Calculated properties

Ba2HfPbO6 (P4/mmm), +1% biaxial strain in the (001) plane by PET-MAD-S 1.6+D3(BJ) (machine-learned potential) → lowest optical phonon frequency at Γ (imaginary shown as negative) 76.93 1/cm
InAlP2 (P-4m2), -1% uniaxial strain along [001] by GFN1-xTB (tight binding) → lowest optical phonon frequency at Γ (imaginary shown as negative) 66.77 1/cm
NbWGeSi3 (Cm), at 8 GPa by LAK → V/N 14.1 Å3/atom
Li2NbOsS6 (R-3), at 8 GPa by PBEsol → dilatation ΔV/V -9.381 %
beta-Li3VO4, at 3 GPa by PBEsol → cell length a 6.231 angstrom, b lattice parameter 5.362 angstrom, cell parameter along the c axis 4.827 angstrom, D_calc 2.796 g cm⁻³, average nearest-neighbour interatomic distance 1.792 angstrom; vs measured: Li3VO4 (Pmn21): a = 6.336, b = 5.456, c = 4.96 Å (powder X-ray diffraction, on the paper's own axes)
CoNiAl2 (R3m) by PET-OMat-S (machine-learned potential) (remark: without LO-TO splitting) → ω_max(Γ) 371 1/cm
Ba2CaTeO6 (Fm-3m) by r²SCAN+SOC (remark: doubtful) → reciprocal of the direction-averaged inverse hole effective mass 1.602 m0
Si5GeN8 (Pm), +0.75% uniaxial strain along [100] by PBEsol → V/N 10.8 Å3/atom
K2ZnZrO4 (F-43m), at 1.5 GPa by mBJ → calculated min. direct gap 5.071 eV
NbTi3Si2Ge2 (Pmm2), +0.8% biaxial strain in the (001) plane by r2SCAN → density of states within about 0.2 eV of the Fermi energy 0.460 states/eV per atom, E_strained − E_unstrained 1.550 meV/atom, mean in-plane stress σ∥ (positive = tensile) 2.289 GPa
purple plague (AuAl2) (Fm-3m), +0.5% uniaxial strain along [111] by LDA (VWN) → density of states within about 0.2 eV of the Fermi energy 0.307 states/eV per atom, mean Fermi speed 10.87 10⁵ m/s
YAlAs2 (P4/mmm) by PBEsol → heat of formation -0.73 eV atom⁻¹
Fe4CoNi (Pm), +4.5% shear strain between [100] and [010] by vdW-DF-C09 → net spin moment 2.05 μB per atom
VMnO3 (R32) by PBE → net spin moment 1.20 μB per atom
NbTeSe, sheet by HSE06 → calculated bandgap energy 0.00 eV
Zn4S5F3 (Imm2), on the lattice of Ni4S5F3 by PBE → density of states within about 0.4 eV of the Fermi energy 0.223 states/eV per atom
Ga2Se2Te (R3m), on the lattice of Sb2Se2Te by rev-vdW-DF2 → average nearest-neighbour interatomic distance 2.752 angstrom, Ga-site bond length averaged over the 6 nearest neighbours 2.835 angstrom
ZnPtF6 (R-3) by PBEsol → calculated min. direct gap 2.133 eV
SnO (Pnma) by rVV10 → V/N 19.8 Å3/atom; vs measured: SnO (P4/nmm): volume = 17.48 Å³/atom (diffraction)
W2Mo2SeS7 (Cm), +3% biaxial strain in the (100) plane, other dimensions held by PBE → calculated bandgap energy 0.32 eV
Li2SrMgAsPO8 (P3) by PBEsol → effective mass of electrons 0.59 m0
LiGaGe-type LiZnSb, at 1.5 GPa by r²SCAN+rVV10 → calculated bandgap energy 0.81 eV
Li2NiMn3O8 (R-3m) by PBE+U → net spin moment 0.00 μB per atom; vs measured: LiNi0.5Mn1.5O4 (cation-ordered cubic spinel, P4332): saturation moment per atom = 0.4571 μB (powder, 2 K, VSM magnetization isotherm)
HfMoSi (Pnma), +3.38% shear strain between [100] and [010] by PBEsol → average nearest-neighbour interatomic distance 2.549 angstrom, d_min(Si–first shell) 2.486 angstrom, first-shell Si bond distance (max.) 2.879 angstrom
In2GaAlO6 (R3) by SevenNet-0 (machine-learned potential) → bulk modulus K 173 GPa
CuIn (P3m1) by r2SCAN (remark: doubtful) → density of states within about 0.2 eV of the Fermi energy 0.368 states/eV per atom, mean Fermi speed 9.145 10⁵ m/s
ScInN2 (P-3m1), +2.4% uniaxial strain along [0001] by PBE → E_strained − E_unstrained 6.939 meV/atom, axial stress under uniaxial loading (tensile positive) 7.732 GPa
NiAs-type CrSb (P63/mmc) by PBEsol → V/N 19.3 Å3/atom; vs measured: volume = 19.88 Å³/atom (diffraction)
diamond cubic Si by HSEsol → calculated bandgap energy 1.13 eV; vs measured: band gap = 1.1 eV (bulk)
fluorite ZrO2 by PBE → V/N 11.1 Å3/atom; vs measured: volume = 10.99 Å³/atom (diffraction)
PbAl7 (R-3m) by r2SCAN → DOS(EF) 0.355 states/eV per atom
Hf2NbTiO8 (P-4m2), on the lattice of Hf2GeTiO8 by PBE → average nearest-neighbour interatomic distance 1.991 angstrom, Nb-site bond length averaged over the 4 nearest neighbours 1.976 angstrom